Calculated properties

We ran DFT-PBEsol on Cs2SrF4 (I4/mmm) (-1% biaxial strain in the (001) plane) (remark: without LO-TO splitting) and found that its top zone-centre optical mode is 385 cm^-1.
When ordered Rb0.5Cs0.5Au2P (I-4m2) is calculated with DFT-r2SCAN (remark: without LO-TO splitting), the top zone-centre optical mode is 452 cm^-1.
We ran DFT-r2SCAN on ordered Na1.5Li0.5SrO2 (Cm) (+1% (100) biaxial strain) (remark: without LO-TO splitting) and found that its top zone-centre optical mode is 468 cm^-1.
We ran DFT-HSE06 on Sr2MnO3 (Immm) (remark: without LO-TO splitting) and found that its top zone-centre optical mode is 526 cm^-1.
We ran DFT-HSE06 on ordered Ta0.5Nb0.5As0.5Sb0.5 (Pmm2) (remark: without LO-TO splitting) and found that its top zone-centre optical mode is 264 cm^-1.
When KLi2F3 (Immm) (+0.8% biaxial strain in the (010) plane) is calculated with DFT-r2SCAN (remark: without LO-TO splitting), the top zone-centre optical mode is 476 cm^-1.
When Hf3C2 (P-3m1) is calculated with DFT-HSE06 (remark: without LO-TO splitting), the top zone-centre optical mode is 602 cm^-1.
When FrPtH (Cmcm) is calculated with DFT-PBEsol (remark: without LO-TO splitting), the top zone-centre optical mode is 1615 cm^-1.
When ordered CdS0.4Te0.6 (I-4m2) is calculated with Stillinger-Weber (force field) (remark: without LO-TO splitting), the top zone-centre optical mode is 366 cm^-1.
We ran DFT-r2SCAN on Al2Ru7 (P-3m1) (in the Fe7Al2 lattice) (remark: doubtful; without LO-TO splitting) and found that its top zone-centre optical mode is 459 cm^-1.
We ran DFT-r2SCAN on ordered Ni3Te1.5Se0.5 (R3) (remark: without LO-TO splitting) and found that its top zone-centre optical mode is 265 cm^-1.
We ran MACE-MPA-0 (machine-learned potential) on InTi (P4/mmm) (remark: without LO-TO splitting) and found that its top zone-centre optical mode is 207 cm^-1.
When MnTa4 (I4/m) is calculated with PET-OMat-S (machine-learned potential) (remark: without LO-TO splitting), the top zone-centre optical mode is 212 cm^-1.
We ran r2SCAN+D3(BJ) on ordered HgTeSe1.5S0.5 (Cm) (-1.5% (001) biaxial strain) (remark: without LO-TO splitting) and found that its top zone-centre optical mode is 305 cm^-1.
We ran DFT-PBEsol on SnPbSi2O8 (P2/m) (remark: without LO-TO splitting) and found that its top zone-centre optical mode is 854 cm^-1.
When potassium hexafluoropalladate(IV) (K2PdF6) (P-3m1) is calculated with r2SCAN+D3(BJ) (remark: without LO-TO splitting), the top zone-centre optical mode is 595 cm^-1.
When InN (F-43m) is measured, the highest zone-centre phonon is 457 cm⁻¹ (film, Raman scattering). We ran DFT-HSE06 on indium mononitride (InN) (P-6m2) (remark: without LO-TO splitting) and found that its top zone-centre optical mode is 307 cm^-1.
When Ca3PbS4 (P4/mmm) (at 6 GPa) is calculated with DFT-r2SCAN (remark: without LO-TO splitting), the top zone-centre optical mode is 303 cm^-1.
We ran SevenNet-l3i5 (machine-learned potential) on NbRbSe3 (Cmc21) (+2% (001) biaxial strain) (remark: without LO-TO splitting) and found that its top zone-centre optical mode is 296 cm^-1.
We ran DFT-PBEsol on HfZrGe2 (R-3m) (remark: without LO-TO splitting) and found that its top zone-centre optical mode is 246 cm^-1.
When AlGa2PSb2 (P3m1) is calculated with DFT-PBEsol (remark: without LO-TO splitting), the top zone-centre optical mode is 351 cm^-1.
When Cu2ZnSiS4 (Pmn21) (+1.5% uniaxial strain along [001]) is calculated with DFT-PBEsol (remark: without LO-TO splitting), the top zone-centre optical mode is 508 cm^-1.
When FeSi-type ruthenium monosilicide (under uniaxial strain of +1% in the [110] direction) is calculated with PET-MAD-S 1.6 (machine-learned potential) (remark: without LO-TO splitting), the top zone-centre optical mode is 406 cm^-1.
When K2NaLiSSe (Pmm2) (+1% biaxial strain in the (100) plane) is calculated with DFT-r2SCAN (remark: without LO-TO splitting), the top zone-centre optical mode is 299 cm^-1.